Q: What does PBEsol give for Mo2RuPtSi2 in P21/c (2 + 2 superlattice)?
A: The calculated bandgap energy is 0.00 eV.

Task: estimate the HSE06 result for RhCaSi in P4/nmm, tetragonal.
Answer: calculated bandgap energy 0.00 eV

Task: estimate the PBEsol result for Cu2TlScO4 in P-3m1, trigonal ((1,1) superlattice).
Answer: calculated bandgap energy 0.00 eV

Q: What does HSE06 give for K2Tl2SeS in P2_1/c, monoclinic ((2,2) superlattice)?
A: The calculated bandgap energy is 1.83 eV.

Q: What does HSE06 give for Cu2Sc in Imma, orthorhombic?
A: The calculated bandgap energy is 0.00 eV.

Task: estimate the r2SCAN result for Co2SiGe in Pm, monoclinic ((4,4) superlattice).
Answer: calculated bandgap energy 0.00 eV

Task: estimate the evGW@r²SCAN result for SnGeSe4 in I-4 (3 + 3 superlattice).
Answer: calculated bandgap energy 2.88 eV

Task: estimate the HSE06 result for AlB2-type CrB2 in P6/mmm.
Answer: calculated bandgap energy 0.00 eV
As measured, it has a band gap of 0 eV (a metal, no gap).

Q: What does HSE06 give for PbSnCo2Mn2Zr2 in P-4m2, tetragonal ((1,1) superlattice) (remark: not the ground state; doubtful: the cells may be in different spin or electronic states, so their differences needn't come from the stated change)?
A: The calculated bandgap energy is 0.00 eV.

Task: estimate the LDA result for AgTi in Pmma, orthorhombic.
Answer: calculated bandgap energy 0.00 eV

Q: What does LDA give for InPdNiCoSb in Pmm2, orthorhombic ((1,1) superlattice)?
A: The calculated bandgap energy is 0.00 eV.

Q: What does HSE06 give for Co2TiHfB6 in C2/m, monoclinic ((2,2) superlattice)?
A: The calculated bandgap energy is 0.00 eV.

Task: estimate the WC result for AgTlSe in P4/nmm, tetragonal.
Answer: calculated bandgap energy 0.25 eV

Q: What does RS-DDH give for cubic calcium metasilicate perovskite in Pm-3m, cubic?
A: The calculated bandgap energy is 6.92 eV.

Q: What does LDA give for Ti3S in Cmcm?
A: The calculated bandgap energy is 0.00 eV.
In experiments on Ti3S (phase not stated), the band gap is 0 eV (metallic, no gap).

Task: estimate the mBJ result for cubic boron arsenide.
Answer: calculated bandgap energy 1.75 eV
Measurements on BAs (F-43m) find a band gap of 1.82 eV (zincblende).

Q: What does HSE12s give for CaIrPtSi2 in P4/nmm?
A: The calculated bandgap energy is 0.00 eV.

Q: What does LDA give for PtV5 in Cmmm, orthorhombic?
A: The calculated bandgap energy is 0.00 eV.

Q: What does HSE12 give for a sheet of MgSnSi2O6?
A: The calculated bandgap energy is 4.75 eV.

Task: estimate the HSE06 result for CdCN2 (cadmium cyanamide) in R-3m, rhombohedral.
Answer: calculated bandgap energy 3.65 eV

Q: What does LDA give for RuSi2 in P4/mmm, tetragonal?
A: The calculated bandgap energy is 0.00 eV.

Q: What does r2SCAN give for CuHg2GaSe4 in I-42m?
A: The calculated bandgap energy is 0.00 eV.

Task: estimate the HSE06 result for La3YO in Pm-3m, cubic.
Answer: calculated bandgap energy 0.00 eV

Task: estimate the HSE06 result for Cr3Mo3Ge2 in R-3 (2 + 2 superlattice).
Answer: calculated bandgap energy 0.00 eV

Task: estimate the HSE06 result for CrMnWReTa4 in Pmm2, orthorhombic ((3,3) superlattice).
Answer: calculated bandgap energy 0.00 eV

Task: estimate the r²SCAN+SOC result for Pt2Mo in I4/mmm, tetragonal.
Answer: calculated bandgap energy 0.00 eV

Task: estimate the MS-PBEl result for Ti2C in Fd-3m.
Answer: calculated bandgap energy 0.00 eV

Q: What does r2SCAN give for SiGe in P21 (4 + 4 superlattice)?
A: The calculated bandgap energy is 1.20 eV.
As measured, Si0.5Ge0.5 (alloy, amorphous) has an optical gap of 1.45 eV (film, hydrogenated a-Si,Ge:H, about 50 at.% Ge, glow discharge, Tauc plot).

Q: What does r2SCAN give for NiPt2MnFe2 in P4mm, tetragonal (remark: not the ground state)?
A: The calculated bandgap energy is 0.00 eV.

Task: estimate the PBEsol result for Ni3Co2Fe3Mo2 in Pm, monoclinic ((1,1) superlattice).
Answer: calculated bandgap energy 0.00 eV

Q: What does HSE06 give for Zn4SSe3 in I-42m, tetragonal?
A: The calculated bandgap energy is 2.54 eV.

Q: What does HSE06 give for Sc4ZrTiO2 in P-6m2 (1 + 1 superlattice)?
A: The calculated bandgap energy is 0.00 eV.